Crystal	Symmetry	Case	expt.	Functional	Result
HfTa3	Cmmm	+1.5% uniaxial deformation along [001]	-	PBEsol	volume 18.6 Å³/atom
CdO3V	Cmcm	-	CdO3V (Pnma): net moment = 0.2 μB/atom (roughly, at 2 K, by SQUID magnetometry, on a polycrystal)	r²SCAN	net magnetic moment 0.20 μB/atom